Simulation summary

TPSS run on germanium(IV) oxide (GeO2) (Pccn, No. 56) finished: calculated lowest direct band-gap energy E_dir = 3.555 eV [measured: GeO2 (rutile, P42/mnm): optical gap 5.35 eV (direct-allowed transition)]
revPBE run on hafnium(III) nitride (HfN) (P6_3/mmc, No. 194) (remark: doubtful) finished: avg. Fermi velocity vF = 5.146 10⁵ m/s
r2SCAN run on CsCl-type CsBr (Pm-3m), at 1.5 GPa finished: m.p. = 1361 K [measured: CsBr (Pm-3m) at ambient pressure: melting point 636 °C (approximate)]
PBEsol run on Cd3Be3S5Se (P3m1, No. 156), +2% uniaxial strain along [0001], other dimensions held finished: effective mass of electrons = 0.22 mₑ
PET-OMat-S (machine-learned potential) run on indium gallium aluminum nitride (In2GaAlN4) (Pm, No. 6), +1% uniaxial strain along [010] finished: total energy per atom referenced to zero strain = 0.886 meV per atom, uniaxial stress (tension positive) = 2.048 GPa
r2SCAN run on tantalum tin sulfide (Ta3SnS8), two-dimensional structure (remark: doubtful) finished: D(E) averaged from about 0.2 eV below to about 0.2 eV above EF = 0.451 states/eV per atom
PBE run on Sc2GeSiO7 (Cm, No. 8), +0.8% biaxial strain in the (010) plane (remark: doubtful) finished: hole eff. mass (directional harmonic avg.) = 2.543 mₑ
r2SCAN run on Cu2ScAlO4 (P-3m1) (remark: doubtful: it includes the strain energy of another functional's geometry) finished: formation energy from the elements = -2.39 eV atom⁻¹
rev-vdW-DF2 run on Sn4SSe3 (Pm) finished: volume per atom = 26.6 Å³/atom
PBE+D3(BJ) run on tungsten molybdenum selenide (WMoSe4) (P-6m2, No. 187), +1.6% biaxial strain in the (0001) plane, other dimensions held (remark: doubtful) finished: mean clamped-ion dielectric constant = 13.72, isotropically averaged refractive index n(λ → ∞) = 3.705
PBE run on CSi9 (I-4, No. 82) finished: hole eff. mass (directional harmonic avg.) = 0.343 mₑ
PBEsol run on Ir4Pd4GeSi7 (Pm, No. 6), +4.5% shear strain between [010] and [001] finished: D(E) averaged from about 0.4 eV below to about 0.4 eV above EF = 0.242 states/eV per atom
rev-vdW-DF2 run on cubic CsO4Cl finished: volume per atom = 20.6 Å³/atom [measured: volume 21.01 Å³/atom (diffraction)]
LDA run on rocksalt magnesium monosulfide, +2% biaxial strain in the (001) plane (remark: without LO-TO splitting) finished: ω_max(Γ) = 284 cm^-1 [measured: unstrained MgS (Fm-3m): highest zone-centre phonon 240 cm⁻¹ (infrared spectroscopy)]
MACE-MPA-0 (machine-learned potential) run on LiRhIn2 intermetallic (Fm-3m, No. 225) finished: volume per atom = 17.4 Å³/atom
LDA run on Si2GeSn (P3m1, No. 156), -1.5% biaxial strain in the (0001) plane finished: volume per atom = 22.4 Å³/atom
rev-vdW-DF2 run on Ge3Bi2Te6 (R3m, No. 160), +1.6% biaxial strain in the (0001) plane, other dimensions held finished: calculated band gap = 0.00 eV [measured: unstrained Ge3Bi2Te6 (R-3m): band gap 0.24 eV (0 K, intrinsic conductivity against temperature)]
rSCAN run on GeO, sheet finished: E_vac − E_CBM = 3.33 eV
MACE-MPA-0 (machine-learned potential) run on CaZr2Pb2 (P4/nmm) (remark: without LO-TO splitting) finished: ω_max(Γ) = 144 cm^-1
r2SCAN run on indium(II) sulfide (InS) (Pnma, No. 62) finished: crystal density = 5.208 g/cm³, mean distance to the closest neighbouring atom = 2.574 Å, lattice parameter a = 9.255 Å, b = 3.807 Å, c = 5.317 Å, minimum distance from In to any other atom = 2.574 Å [measured: a = 10.642, b = 3.94, c = 4.442 Å (diffraction, on the paper's own axes); InS (orthorhombic, Pnnm): density 5.2 g/cm³ (298 K)]
PET-OMat-S (machine-learned potential) run on Cd4S3Se (P3m1), -1% biaxial strain in the (0001) plane finished: total energy per atom referenced to zero strain = 1.439 meV per atom, average in-plane normal stress (+ tensile, − compressive) = -0.868 GPa
PBEsol run on Ir2Pd (I4/mmm), +1.6% biaxial strain in the (001) plane (remark: without LO-TO splitting) finished: ω_max(Γ) = 195 cm^-1
EAM (force field) run on Mo3Ti intermetallic (Pm-3n, No. 223) finished: B0 = 227 GPa
PBEsol run on HfZrO4 (I-4m2), +1.5% shear strain between [110] and [001] finished: lowest optical phonon frequency at Γ (imaginary shown as negative) = 124.9 cm^-1, mean clamped-ion dielectric constant = 4.332, isotropically averaged refractive index n(λ → ∞) = 2.081
PBE run on lanthanum scandium ruthenium oxide (LaScRu2O6) (R3, No. 146) finished: D(E) averaged from about 0.2 eV below to about 0.2 eV above EF = 0.477 states/eV per atom, spin polarization around the Fermi energy = -80.60 %, maximum site-projected spin moment = 0.792 μ_B
PBE0@PBE run on indium gallium aluminum nitride (InGaAl2N4) (I-4, No. 82) finished: calculated band gap = 4.11 eV
PBE run on Cd2ZnSSe2 (I-4m2) finished: B0 = 51 GPa
PW91 run on tungsten molybdenum telluride (WMoTe4), two-dimensional structure, +2.4% biaxial strain in its plane finished: hole eff. mass (directional harmonic avg.) = 0.499 mₑ
LDA run on Mg3Hf3Tl2 (Amm2) finished: D(E) averaged from about 0.2 eV below to about 0.2 eV above EF = 0.625 states/eV per atom
PBEsol run on titanium tantalum nitride (TiTaN2) (P4/mmm, No. 123), +2% biaxial strain in the (001) plane (remark: doubtful) finished: total energy per atom referenced to zero strain = 17.82 meV per atom
LDA run on tin silicide (SnSi5) (P3m1, No. 156) finished: single-crystal elastic constant C44 = 45.16 GPa, Poisson's ratio (Voigt–Reuss–Hill average) = 0.265, empirical Vickers hardness estimate = 6.895 GPa, longitudinal wave speed cL in a polycrystal = 6.586 km s⁻¹, S-wave velocity of the polycrystalline material = 3.722 km s⁻¹, θD from the mean sound velocity = 441.5 K
HSE03 run on Tl4Ga4SSe7 (Pm, No. 6) finished: calculated lowest direct band-gap energy E_dir = 0.412 eV